crystal  symmetry  system  theory  volume per atom [Å³/atom]  lab value
cubic perovskite lanthanum titanium trioxide  -  -  r²SCAN  12  volume = 12.05 Å³/atom (diffraction)
La4IrO7  C2/m  -  r²SCAN  16  -
monoclinic Ni2GaS3  Cm  Cm ordered phase  r²SCAN  16  -
bcc chromium metal  -  -  r²SCAN  11  volume = 11.99 Å³/atom (diffraction)
rhombohedral Co2Ag2Cu3  R3m  at 6 GPa  r²SCAN  13  -
hexagonal Mg3InN3  P63/mmc  -  HSE06  15  -
hexagonal Sc2Co3Si  P63/mmc  -  HSE06  13  volume = 13.96 Å³/atom (diffraction)
monoclinic SrTi3O7  P21/m  [100] axis strained uniaxially by +2%  GGA-PBEsol  12  -
rhombohedral ordered AlAs0.75Sb0.25  R3m  [0001] axis strained uniaxially by -1%  LAK  25  -
orthorhombic La4AsPTe2  Pmm2  -2% isotropic strain within the (001) plane  HSE06  30  -
Co5Ni3Ru2  Amm2  -  GGA-PBEsol  11  -
In3AlSn4  Cmmm  -  r²SCAN  26  -